Formula & Symmetry & System & Method & Remark & Cell volume per atom [Å³ per atom] & experiment \\
\hline
Ge1 Sc2 Te1 & No. 160 & - & revTPSS & - & 23.0 & - \\
Y2C electride & No. 166 & under biaxial strain of -0.8% in the (0001) plane & HSE06 hybrid DFT & - & 22.8 & unstrained Y2C (R-3m): volume 22.71 Å³/atom (diffraction) \\
SrAuZn2Ga & I4mm & - & r2SCAN meta-GGA & - & 20.7 & - \\
Hf1 Nb3 Pd3 Ti3 Zr2 & No. 35 & - & r2SCAN meta-GGA & - & 17.8 & - \\
Ga1 Rh1 Ru1 Zr1 & No. 216 & - & SevenNet-l3i5 (machine-learned potential) & - & 15.9 & - \\
GaB2N2P & I-4m2 & -1% biaxial strain in the (110) plane & SCAN & - & 9.5 & - \\
Ba1 Co2 Cu1 & No. 8 & - & HSE06 hybrid DFT & doubtful & 23.4 & - \\
2H-WS2 & P63/mmc & - & GFN1-xTB (tight binding) & doubtful: it relaxed to a cell whose proportions differ from the given one's by over 8% & 17.1 & volume 17.68 Å³/atom (diffraction) \\
Al3 N1 P2 & No. 44 & at 10 GPa & r2SCAN meta-GGA & - & 15.3 & - \\
Al1 C1 Ti2 Y1 & No. 123 & - & r2SCAN meta-GGA & - & 17.2 & - \\
Mo2 Pt1 Re1 S8 & No. 187 & - & HSE06+D3(BJ) & - & 17.0 & - \\
PbBi2SnO6 & R3 & - & DFT-LDA & - & 15.3 & - \\